Computed values

[DFT (PBEsol)] BaCaO6SrW (#8): highest zone-centre vibration of the computed cell = 809.5 cm⁻¹
[DFT (PBEsol)] Al2Te4Zn (#125): volume = 27.9 Å³ per atom
[r2SCAN meta-GGA] tetragonal scheelite LuNbO4, (001) plane strained biaxially by +1% (remark: without LO-TO splitting): highest zone-center phonon frequency = 790 cm⁻¹
[DFT-LDA] Ca2CdWO6 (R3): formation energy = -2.73 eV per atom
[optB88-vdW+U] CrP2 (#194): calculated smallest direct gap = 0.308 eV
[r2SCAN meta-GGA] AlF5Mn (#71), (100) plane strained biaxially by +0.8%: volume = 12.3 Å³ per atom [measured: unstrained AlF5Mn (Cmcm): volume 12.03 Å³/atom (diffraction)]
[PBEsol+DMFT] C54 Si2Ti: largest lasting moment of a d shell in the paramagnet = 0.054 μB, largest instantaneous moment of a d shell = 1.638 μB, mass enhancement of the quasiparticles = 1.095
[HSE06 hybrid DFT] Hg7Se3Te4 (#160): calculated band gap = 0.00 eV
[HSE06 hybrid DFT] ordered In0.75Al0.25Sb0.25As0.75 (#25) (remark: without LO-TO splitting): highest zone-center phonon frequency = 332 cm⁻¹
[PET-MAD-S 1.6 (machine-learned potential)] Ga6Si5 (R-3c): lowest optical phonon at the zone centre (negative if imaginary) = 62.27 cm⁻¹
[HSE06 hybrid DFT] ordered Mg0.5Hg0.5S (#26): calculated smallest direct gap = 2.238 eV
[rVV10] NbPtSn2Te8 (#10): formation energy = -0.18 eV per atom
[SCAN] Cl6MoNa (#148), under uniaxial strain of +3% in the [0001] direction, other dimensions fixed: net magnetic moment = 0.12 μB per atom
[Stillinger-Weber (force field)] ordered Cd0.25Zn0.75S (#38), (001)-plane biaxial strain: +1.6%, cell clamped out of plane: energy relative to the unstrained cell = 6.120 meV/atom, mean in-plane stress, positive in tension = 2.875 GPa
[DFT (PBEsol)] CaMgPd2Si2 (P-3m1) (remark: without LO-TO splitting): highest zone-center phonon frequency = 327 cm⁻¹
[HLE17] NaCrTiS4 (Cm), at 10 GPa: largest spin moment on one atom = 3.168 μB
[HSE06 hybrid DFT] F6FrIr (#148): largest spin moment on one atom = 1.130 μB
[optPBE-vdW] NbRu4Ti3 (#47): calculated band gap = 0.00 eV
[WC] BaCo2GeP (#107): density of states within about 0.2 eV of the Fermi level = 0.565 states/eV per atom
[GW (G0W0@PBEsol)] Hg2Pb3Se3Te2 (#8), in the unit cell of Cd3Hg2Se3Te2: calculated band gap = 0.95 eV
[LDA (VWN)] NbRh2Zn (#123): calculated band gap = 0.00 eV
[rVV10] H2Pb2SOI2 (Cm) (remark: without LO-TO splitting): highest zone-center phonon frequency = 3558 cm⁻¹
[HSE12s] Ge3Si5 (R3m), +1.6% uniaxial strain along [0001] (remark: without LO-TO splitting): highest zone-center phonon frequency = 505 cm⁻¹
[HSE06+D3(BJ)] S2Se4Zr3 (#164), in the unit cell of Pt3S2Se4 (remark: doubtful: it relaxed to a cell whose proportions differ from the given one's by over 8%): lowest optical phonon at the zone centre (negative if imaginary) = 71.87 cm⁻¹